{"formula": "SrAl2B2O7", "sg": "R32, No. 155", "xc": "PBEsol", "max. Γ phonon freq. (computed cell) [cm-1]": 1273}
{"formula": "PbAgBi", "sg": "P63mc", "case": "on the lattice of CdAgBi", "xc": "EV93", "mean density of states in a window of roughly ±0.2 eV centred on EF [states/eV per atom]": 0.345}
{"formula": "Sn2PbSiO8", "sg": "Imm2, No. 44", "xc": "PBEsol", "polycrystalline shear wave velocity [km s⁻¹]": 3.071, "Debye temperature derived from elastic moduli [K]": 454.7}
{"formula": "Ca2ScO3", "sg": "Immm, No. 71", "xc": "r2SCAN", "E_f [eV atom⁻¹]": -3.14}
{"formula": "Mg2ZrO4", "sg": "Imma, No. 74", "xc": "MACE-MPA-0 (machine-learned potential)", "volume [Å3/atom]": 12.2}
{"formula": "Hf2Ge", "sg": "I4/mcm, No. 140", "case": "biaxially strained by -3% in the (001) plane", "xc": "rev-vdW-DF2", "calculated electronic band gap [eV]": 0.00, "experiment": "unstrained Hf2Ge (I4/mcm): band gap = 0 eV (metallic, no gap)"}
{"formula": "MoGe", "sg": "P2_13, No. 198", "xc": "MACE-MPA-0 (machine-learned potential)", "remark": "without LO-TO splitting", "highest phonon wavenumber at q = 0 (without LO–TO splitting) [cm-1]": 257}
{"formula": "Al3PAsSb", "sg": "Cm, No. 8", "xc": "PBEsol", "bulk modulus B [GPa]": 68}
{"formula": "SrBiAsO6", "sg": "P312, No. 149", "xc": "LDA", "lowest optical-branch frequency at the BZ center (negative for an imaginary mode) [cm-1]": 105.0, "one-third of the trace of the high-frequency dielectric tensor": 4.195, "directionally averaged long-wavelength refractive index": 2.048, "refractive index difference ne − no": -0.345}
{"formula": "Ga4Al2N3As3", "sg": "P-4m2, No. 115", "xc": "HSE06", "mean density of states in a window of roughly ±0.4 eV centred on EF [states/eV per atom]": 0.081}
{"formula": "GeNb2GaSb2", "sg": "P-4m2", "xc": "rev-vdW-DF2", "volume [Å3/atom]": 19.7}
{"formula": "La4Sc2O9", "sg": "P-3m1, No. 164", "xc": "HSE06", "volume [Å3/atom]": 14.6}
{"formula": "TaW2Cr", "sg": "Imm2, No. 44", "xc": "MACE-MPA-0 (machine-learned potential)", "Hill-averaged shear modulus GH [GPa]": 116.7, "E_Hill [GPa]": 309.4, "Poisson's ratio νH in the Hill approximation": 0.326, "aggregate compressional wave velocity VP [km s⁻¹]": 5.307, "polycrystalline shear wave velocity [km s⁻¹]": 2.696, "Debye temperature derived from elastic moduli [K]": 360.5}
{"formula": "KLi2AsBr6", "sg": "R-3, No. 148", "xc": "PET-OMat-S (machine-learned potential)", "single-crystal elastic constant C44 [GPa]": 3.88, "Poisson's ratio νH in the Hill approximation": 0.275, "aggregate compressional wave velocity VP [km s⁻¹]": 2.561, "polycrystalline shear wave velocity [km s⁻¹]": 1.428, "Debye temperature derived from elastic moduli [K]": 149.0}
{"formula": "CoNi2Ga", "sg": "P4/mmm, No. 123", "case": "uniaxial [001] strain of -2%", "xc": "MACE-MPA-0 (machine-learned potential)", "strain energy [meV per atom]": 1.993, "uniaxial tensile stress (negative in compression) [GPa]": -2.580}
{"formula": "distrontium germanide (Sr2Ge)", "sg": "Fm-3m, No. 225", "case": "uniaxial [111] strain of -1.5%", "xc": "LDA", "volume [Å3/atom]": 34.6, "experiment": "unstrained Sr2Ge (Pnma): volume = 33.67 Å³/atom (diffraction)"}